Task: estimate the r²SCAN result for orthorhombic Li₂PaSe₃ (lithium protactinium selenide) in Immm.
Answer: m_e* (DOS) 5.1 m₀, conduction-band effective DOS at 300 K 2.9e+20 cm^-3, energy difference from the first conduction band to the next with the same spin 0.07 eV, m_dh* 29 m₀, effective density of states at the valence band edge at 300 K 3.8e+21 cm^-3 and energy offset ΔE to the next same-spin valence band 1.49 eV

Q: What does r²SCAN give for orthorhombic LiBa₅GaN₃F₅ in Pnma?
A: The VB1–VB2 splitting is 0.00 eV.

Q: What does r²SCAN give for ScTiPt2 in Pmma?
A: The maximum ρλ over the transport axes is 22.8 ×10⁻¹⁶ Ω m².

Task: estimate the r²SCAN result for monoclinic Ba₂Zn₂Ge (barium zinc germanide) in C2/m.
Answer: DOS(E_F) 0.50 per eV per atom

Q: What does r²SCAN give for tetragonal Fe₄CoPt₃ intermetallic in I4/mmm?
A: The 3d orbital population per Fe atom (occupied states) is 6.5, the centroid of the occupied Fe 3d PDOS (E_F = 0) is -3.39 eV, the 3d orbital population per Co atom (occupied states) is 7.8, the centroid of the occupied Co 3d PDOS (E_F = 0) is -2.37 eV, the 5d orbital population per Pt atom (occupied states) is 9.0 and the centroid of the occupied Pt 5d PDOS (E_F = 0) is -3.95 eV.

Task: estimate the r²SCAN result for orthorhombic VIr intermetallic in Cmmm.
Answer: mean atomic volume 13.7 Å3/atom
Measurements on VIr (P4/mmm) find a volume of 14.00 Å³/atom (diffraction).

Q: What does r2SCAN+U give for monoclinic SrLa₂Co₃O₉ (strontium lanthanum cobalt oxide) in C2/c?
A: The logarithmic volume derivative of the magnetic moment is 0.31 and the bulk modulus (K) is 155 GPa.

Q: What does r²SCAN give for orthorhombic Mg₂NbIr₂ intermetallic in Cmmm?
A: The DOS(E_F) is 0.53 per eV per atom.

Q: What does r²SCAN give for tetragonal NaCmTiO₄ in P4/nmm?
A: The d_NN(Ti–O) is 1.75 angstrom, the d_NN(Na–O) is 2.28 angstrom and the nearest-neighbour distance d(Cm–O) is 2.30 angstrom.

Q: What does r²SCAN give for monoclinic ScOF in P21/c?
A: The Pugh's ductility index (B/G) is 2.26, the longitudinal speed of sound is 8.00 km/s, the speed of sound (transverse waves) is 4.23 km/s, the mean sound velocity v_m is 4.72 km/s, the θ_Debye is 624 K and the minimum lattice contribution to the thermal conductivity is 1.8 W/m·K.

Task: estimate the r²SCAN result for tetragonal NiPt₈ intermetallic in I4/mmm.
Answer: plasma energy 7.03 eV, RMS Fermi velocity 5.68 ×10⁵ m/s, bulk resistivity × electron mean free path 6.23 ×10⁻¹⁶ Ω m², ħω_p,min 6.29 eV, maximum Drude plasma frequency 8.31 eV and resistivity scaling figure of merit ρλ for the best axis 4.25 ×10⁻¹⁶ Ω m²

Task: estimate the r²SCAN result for tetragonal La₂PdCu₃Al₄ intermetallic in P-4m2.
Answer: real part of the dielectric function at 633 nm -5.7 and absorptive part ε_2 of the complex permittivity for 633 nm light 12

Q: What does r2SCAN+rVV10 give for orthorhombic Rb₂BaTlAs₂ (rubidium barium thallium arsenide) in Pmc2₁?
A: The 4p orbital population per Rb atom (occupied states) is 6.0, the centroid of the occupied Rb 4p PDOS (E_F = 0) is -12.77 eV, the 5p orbital population per Ba atom (occupied states) is 6.0, the centroid of the occupied Ba 5p PDOS (E_F = 0) is -13.70 eV, the 6s orbital population per Tl atom (occupied states) is 1.6 and the centroid of the occupied Tl 6s PDOS (E_F = 0) is -6.29 eV.

Q: What does r2SCAN+rVV10 give for RbYCuSe3 in P21/m?
A: The mean atomic volume is 28.3 Å3/atom.

Q: What does r²SCAN give for orthorhombic MgPd₂Ga intermetallic in Cmcm?
A: The maximum ρλ over the transport axes is 9.66 ×10⁻¹⁶ Ω m².

Q: What does r2SCAN+U give for Sr3CoRhO6 in C2/c?
A: The total magnetic moment per atom is 0.36 μ_B/atom.

Task: estimate the r²SCAN result for monoclinic Sc₂Rh₃Al₉ intermetallic in C2/c.
Answer: maximum ρλ over the transport axes 36.5 ×10⁻¹⁶ Ω m²

Q: What does r²SCAN give for KInCl2F2 in P4/mmm?
A: The In quadrupolar coupling magnitude is 44.1 MHz, the highest nuclear quadrupole resonance frequency of indium is 7.36 MHz, the principal EFG component V_zz at the Cl site is 10.5 ×10²¹ V/m², the EFG asymmetry parameter η at the Cl site is 0.00, the Cl quadrupolar coupling magnitude is 20.8 MHz and the highest nuclear quadrupole resonance frequency of chlorine is 10.4 MHz.

Task: estimate the HSE06 result for monoclinic RbSrBeCl₅ (rubidium strontium beryllium chloride) in C2/c.
Answer: calculated energy gap 6.77 eV

Q: What does r²SCAN give for rhombohedral Li₈AmO₆ (lithium americium oxide) in R-3?
A: The mean atomic volume is 9.5 Å3/atom.

Q: What does r²SCAN give for tetragonal SrMgAgSi₂ (strontium magnesium silver silicide) in I-4m2?
A: The plasma energy is 4.31 eV, the RMS Fermi velocity is 8.49 ×10⁵ m/s, the bulk resistivity × electron mean free path is 22.7 ×10⁻¹⁶ Ω m², the ħω_p,min is 4.00 eV, the maximum Drude plasma frequency is 4.45 eV and the resistivity scaling figure of merit ρλ for the best axis is 22.3 ×10⁻¹⁶ Ω m².

Q: What does r²SCAN give for tetragonal Na₅Tb₄Si₄O₁₆F in I-4?
A: The 5d orbital population per Tb atom (occupied states) is 1.2, the VBM-referenced center of mass of the occupied Tb 5d partial DOS is -2.72 eV, the 3p orbital population per Si atom (occupied states) is 0.9, the VBM-referenced center of mass of the occupied Si 3p partial DOS is -3.54 eV, the 2p orbital population per O atom (occupied states) is 5.1 and the VBM-referenced center of mass of the occupied O 2p partial DOS is -1.94 eV.

Task: estimate the r²SCAN result for trigonal Mg₃Au₂Zn₂P₄ (magnesium gold zinc phosphide) in P-3m1.
Answer: plasma energy 1.94 eV, RMS Fermi velocity 4.93 ×10⁵ m/s, bulk resistivity × electron mean free path 69.8 ×10⁻¹⁶ Ω m², ħω_p,min 1.16 eV, maximum Drude plasma frequency 2.23 eV and resistivity scaling figure of merit ρλ for the best axis 56.3 ×10⁻¹⁶ Ω m²

Task: estimate the r²SCAN result for monoclinic Pd₅Ge (palladium germanide) in C2/m.
Answer: DOS(E_F) 0.54 per eV per atom